Calculated properties

Crystal & Space group & System & measured & Method & Remark & Result \\
\hline
B20-type manganese monogermanide & - & ↑↑ spin arrangement & MnGe (P213): band gap 0 eV (a metal, no gap) & GGA-PBEsol & - & theoretical band gap 0.00 eV \\
ordered K$_{0.5}$Na$_{0.5}$Zn$_{0.5}$Cd$_{0.5}$Sb$_{0.5}$P$_{0.5}$ & P3m1, No. 156 & - & - & HSE & doubtful: it includes the strain energy of another functional's geometry & formation energy per atom -0.39 eV per atom \\
Hf$_2$TiS$_4$Se$_2$ & Cm, No. 8 & biaxial ε$_∥$ = +1%, (001) plane & - & vdW-DF-C09 & - & theoretical E$_g$^dir 0.408 eV \\
ordered MnIn$_{0.5}$Ga$_{0.5}$ & P4/mmm, No. 123 & - & - & SevenNet-l3i5 (machine-learned potential) & - & lowest Γ-point phonon frequency excluding acoustic modes (imaginary reported as negative) 74.94 cm-1 \\
A-gadolinium oxide & - & biaxial ε$_∥$ = +1%, (10$\bar{1}$0) plane & - & GGA-PBEsol & - & maximum spin magnetic moment on a single atom 6.778 μB; total energy per atom referenced to zero strain 0.989 meV/atom; mean in-plane stress σ$_∥$ (positive = tensile) 1.314 GPa \\
MoRu3Ge4 & R3 & - & - & BEEF-vdW & - & density of states N(E) averaged over approximately E$_F$ ± 0.2 eV 0.727 states/eV per atom \\
As$_4$Te$_3$ & R$\bar{3}$m, No. 166 & biaxial ε$_∥$ = +1.6%, (0001) plane & - & HSE & - & density of states N(E) averaged over approximately E$_F$ ± 0.2 eV 0.060 states/eV per atom \\
Ba$_2$Pd$_3$ & R$\bar{3}$m, No. 166 & - & - & MACE-MPA-0 (machine-learned potential) & - & shear modulus (VRH average) 11.89 GPa; modulus of elasticity (Hill average) 32.26 GPa; C11 63.14 GPa; C12 40.69 GPa; C13 26.45 GPa; C33 40.33 GPa \\